Computed values

cotunnite-type CaH₂; PBE; mean atomic volume: 11.9 A^3/atom [experimental value: volume = 12.25 Å³/atom (150 K, diffraction)]
rocksalt BaSe; rev-vdW-DF2; rigidity modulus μ of the isotropic aggregate: 22.6 GPa; polycrystalline Young's modulus E: 56.8 GPa; aggregate Poisson's ratio: 0.257; elastic stiffness constant C11: 92.4 GPa; elastic stiffness constant C12: 12.4 GPa; elastic stiffness constant C13: 12.4 GPa
Na₂O₂ (space group P6̄2m, No. 189); vdW-DF2; calculated direct gap E_g^dir: 1.95 eV
scheelite-type CaMoO₄, at the r2SCAN geometry; HISS; calculated E_gap: 5.60 eV [experimental value: band gap = 3.79 eV (tetragonal scheelite, powder, UV-vis diffuse reflectance)]
Cs₂MgSn₃Se₈ (space group P2₁2₁2₁, No. 19); r2SCANh; calculated direct gap E_g^dir: 2.40 eV [experimental value: band gap = 1.92 eV (orthorhombic)]
B2 LuIr (space group Pm-3m); OFR2; total magnetic moment per atom: 0.00 μ_B/atom
cubic BAs; optB88-vdW; B_0: 130 GPa [experimental value: bulk modulus = 142 GPa (cubic, single crystal)]
AgIO₃ (space group Pca2₁, No. 29); revPBE+D3; mean atomic volume: 15.6 A^3/atom [experimental value: volume = 15.94 Å³/atom (diffraction)]
antifluorite K₂S; PET-OMATPES (a learned potential that was trained on r2SCAN), at its own relaxed structure and not DFT's; mean atomic volume: 34.0 A^3/atom [experimental value: volume = 33.65 Å³/atom (diffraction)]
rocksalt AgCl; r2SCAN+D3; mean atomic volume: 20.8 A^3/atom [experimental value: volume = 21.33 Å³/atom (diffraction)]
monoclinic LaPO₄; r2SCAN+rVV10; mean atomic volume: 12.7 A^3/atom [experimental value: volume = 12.66 Å³/atom (diffraction)]
InBr (space group Cmcm, No. 63); HSE06+D3; mean atomic volume: 30.7 A^3/atom [experimental value: volume = 32.67 Å³/atom (diffraction)]